## low quartz (SiO2), +1.5% (0001) biaxial strain
non-SCC DFTB (tight binding) results
remark: without LO-TO splitting
highest phonon wavenumber at q = 0 (without LO–TO splitting): 1185 cm⁻¹
measured: unstrained SiO2 (P3221): highest zone-centre phonon = 1157 cm⁻¹ (1.5 K, infrared reflectivity fit)

## Sr2Y2Ni4O11 in Cmmm
PBE+U results
mean atomic volume: 11.7 A^3/atom